| crystal | symmetry | case | method | result | experiment |
|---|---|---|---|---|---|
| HfSnSeS$_{3}$ | - | atomically thin sheet, +2% uniaxial strain along the shortest lattice vector | GGA-PBEsol | lattice constant a 7.398 angstrom; cell length b 12.71 angstrom; ⟨d$_{NN}$⟩ 2.571 angstrom; geometric thickness (center to center of the outermost atoms) 3.265 angstrom; shortest bond length from Se to its first coordination sphere 2.669 angstrom; maximum first-shell Se–neighbour separation r$_{max}$ 2.706 angstrom | - |
| TaW$_{3}$Si$_{8}$ | Pmmm | +1% (001) biaxial strain | GGA-PBE | lattice constant a 3.272 angstrom; cell length b 6.554 angstrom; lattice constant c 7.923 angstrom; theoretical density 9.354 g/cm^3; ⟨d$_{NN}$⟩ 2.630 angstrom; shortest bond length from W to its first coordination sphere 2.637 angstrom | - |
| Tb$_{2}$Fe$_{2}$Cd | P4/mbm | - | GGA-PBE | lattice constant a 7.214 angstrom; lattice constant c 4.017 angstrom | - |
| Cr$_{2}$V$_{3}$O$_{9}$ | Cc | - | PBE+U | lattice constant a 7.057 angstrom; cell length b 18.20 angstrom; lattice constant c 6.371 angstrom; β (conventional cell) 119.7 deg | - |
| ScNbAs$_{2}$ | P-6m2 | pressure: 2.5 GPa | GGA-PBEsol | lattice constant a 3.624 angstrom; lattice constant c 12.79 angstrom; theoretical density 6.568 g/cm^3; ⟨d$_{NN}$⟩ 2.609 angstrom; shortest bond length from Sc to its first coordination sphere 2.617 angstrom; maximum first-shell Sc–neighbour separation r$_{max}$ 2.685 angstrom | - |
| DyCo2In7 | I4/mmm | - | GGA-PBE | lattice constant a 4.503 angstrom; lattice constant c 21.65 angstrom | - |
| MnCoNi$_{2}$ | Pmmm | uniaxial [100] strain of -2% | GGA-PBEsol | lattice constant a 2.413 angstrom; cell length b 3.542 angstrom; lattice constant c 4.932 angstrom; theoretical density 9.111 g/cm^3; ⟨d$_{NN}$⟩ 2.413 angstrom; shortest bond length from Co to its first coordination sphere 2.413 angstrom | - |
| YBaCuFeO5 | P4mm | +2.4% biaxial strain in the (001) plane | GGA-PBEsol | lattice constant a 3.948 angstrom; lattice constant c 7.366 angstrom; theoretical density 6.155 g/cm^3; ⟨d$_{NN}$⟩ 2.089 angstrom; shortest bond length from O to its first coordination sphere 1.830 angstrom; maximum first-shell O–neighbour separation r$_{max}$ 2.003 angstrom | unstrained YBaCuFeO5 (P4mm): a = 3.871, c = 7.663 Å (powder XRD) |
| Sr$_{3}$SbFeO$_{6}$ | R-3c | - | PBE+U | lattice constant a 10.07 angstrom; lattice constant c 11.44 angstrom | - |
| hexagonal Li3P | P63/mmc | - | GGA-PBEsol | lattice constant a 4.230 angstrom; lattice constant c 7.557 angstrom; theoretical density 1.469 g/cm^3 | a = 4.264, c = 7.579 Å (Na3As type), density 1.43 g/cm³ (Na3As type, 298 K) |
| KNaNiF$_{4}$ | Fmm2 | pressure: 2.5 GPa | GGA-PBE | lattice constant a 5.597 angstrom; cell length b 5.597 angstrom; lattice constant c 12.40 angstrom; theoretical density 3.366 g/cm^3; ⟨d$_{NN}$⟩ 2.106 angstrom; shortest bond length from Ni to its first coordination sphere 1.966 angstrom | - |
| Fe$_{3}$TlTe$_{3}$ | P6$_{3}$/m | uniaxial [0001] strain of -1% | GGA-PBEsol | lattice constant a 9.215 angstrom; lattice constant c 4.105 angstrom; theoretical density 8.303 g/cm^3; ⟨d$_{NN}$⟩ 2.668 angstrom; shortest bond length from Tl to its first coordination sphere 3.389 angstrom; maximum first-shell Tl–neighbour separation r$_{max}$ 3.462 angstrom | unstrained Fe3TlTe3 (P63/m): a = 9.35, c = 4.223 Å (diffraction) |